Computed values

Ga2Al5P7 (R3m), -2% uniaxial strain along [11-20]
functional: HSE06 hybrid DFT
calculated band gap: 2.05 eV

URh2Ge2 (I4/mmm), ε_[100] = +0.8%, uniaxial
functional: HSE06 hybrid DFT
calculated band gap: 0.00 eV
experimental value: unstrained URh2Ge2 (phase not stated): band gap = 0 eV (a metal, no gap)

α-N (Pa-3), at 1 GPa
functional: HSE12
remark: doubtful: the result may owe much to the strain of another method's geometry
calculated band gap: 9.95 eV
experimental value: N2 (Pa-3): optical gap = 8.5 eV (film, 6 K, VUV absorption)

LaCuO3 (Pm-3m)
functional: TM
calculated band gap: 0.00 eV

Sr2ScAuO6 (Fm-3m), at 9 GPa
functional: HSE06 hybrid DFT
calculated band gap: 3.53 eV

CdI2-type FeBr2, parallel spin configuration
functional: HSE06 hybrid DFT
remark: doubtful: the run may have ended in a false, metastable or unconverged electronic or spin state
calculated band gap: 0.00 eV

C6H7NO3 (P21/m), under 3 GPa
functional: rVV10
calculated band gap: 2.76 eV

Ga2S2Te (R-3m), (0001)-plane biaxial strain: -1%
functional: rev-vdW-DF2
calculated band gap: 0.00 eV

K6Na6BiAs3 (Cm), using the K6Na6BiSb3 cell parameters
functional: GGA-PBEsol
calculated band gap: 0.00 eV

2H-SnS2 (P-3m1), +2.4% shear strain between [1-100] and [11-20]
functional: HSE06+D3
calculated band gap: 2.31 eV
experimental value: unstrained SnS2 (hexagonal, P-3m1): band gap = 2.3 eV

Mn2GeBr6 (P-31m), ordered P-31m structure with 67% unlike-atom pairs
functional: DFT-LDA
calculated band gap: 1.53 eV

Ti8SnGeN4O2 (Imm2), -2.4% biaxial strain in the (001) plane
functional: HSE06 hybrid DFT
calculated band gap: 0.00 eV